PtMn (space group #123), +1.6% axial strain in the [001] direction by PBEsol => cell volume per atom 14.0 Å3/atom; vs experimental value: unstrained PtMn (P4/mmm): volume = 14.66 Å³/atom (diffraction)